Ca1 O6 Pb1 Ti1 Zr1 (P4mm) by MACE-MPA-0 (machine-learned potential) → volume 13.8 Å³/atom
Zn2Cd3Sn3O8 (P4mm) by rev-vdW-DF2 → calculated electronic band gap 0.00 eV
C2 N2 Nb3 V1 (Cm), -1% uniaxial strain along [001] by GGA-PBEsol → longest center-to-vertex distance in the C coordination polyhedron 2.277 Å, mean strain normal to the load axis 0.317 %
Co2Ni6Si3Ge (P3m1), at 10 GPa by GGA-PBE → density of states within about 0.4 eV of the Fermi energy 0.603 states/eV per atom
O1 S3 Ti2 (Amm2), -1.6% uniaxial strain along [010] by LDA → electronic DOS g(E<sub>F</sub>) 0.072 states/eV per atom, uniaxial stress σ (positive in tension) -3.654 GPa
K2AuAs (Cmcm), -1% biaxial strain in the (001) plane by GGA-PBEsol → longest center-to-vertex distance in the Au coordination polyhedron 2.490 Å, strain along the (001) plane normal 0.918 %
Hg3 Se1 Te2 (C222) by Stillinger-Weber (force field) → volume 31.8 Å³/atom
Al1 Ga1 N2 (P3m1) by GGA-PBE → stiffness matrix element C33 360.4 GPa, stiffness matrix element C44 97.59 GPa, ν<sub>H</sub> 0.243, Vickers hardness predicted by an empirical model 16.86 GPa, longitudinal acoustic velocity (polycrystalline average) 8.464 km/s, S-wave velocity of the polycrystalline material 4.930 km/s
LiCaCuAl (F-43m) by GGA-PBEsol → volume 17.8 Å³/atom
Ge3 O8 Si1 (R-3), +0.8% uniaxial strain along [1-100] by PBE+D3 → calculated E<sub>g</sub> (direct) 1.409 eV
Ba1 Hf2 O6 Sr1 (Imm2), +2.25% shear strain between [100] and [010] by MS2 → electron band mass 0.57 m_0
B1 C2 Ni6 (P-62m) by RPBE → density of states within about 0.2 eV of the Fermi energy 0.472 states/eV per atom
rock salt CeSb by GGA-PBE → average electron speed at the Fermi level 0.701 10⁵ m/s, largest on-site spin moment 0.673 μB; vs expt.: ordered moment 2.06 μB (NaCl structure, for Ce)
Mo2 S3 Te1 (Cm), +3% uniaxial strain along [001] by optB88-vdW (remark: doubtful: the k-points may have missed a band edge, or a crossing of bands) → electron band mass 0.62 m_0
La1 Sb1 Se1 Zn1 (P4/nmm) by r²SCAN → volume 26.5 Å³/atom
Mn2 Sn1 W1 (Fm-3m) by GGA-PBE → lattice constant a 6.093 Å, density ρ 12.11 g/cm^3, average nearest-neighbor distance ⟨d<sub>NN</sub>⟩ 2.638 Å, minimum distance from Mn to its nearest neighbors 2.638 Å, longest center-to-vertex distance in the Mn coordination polyhedron 2.638 Å; vs expt.: a = 6.317 Å (diffraction)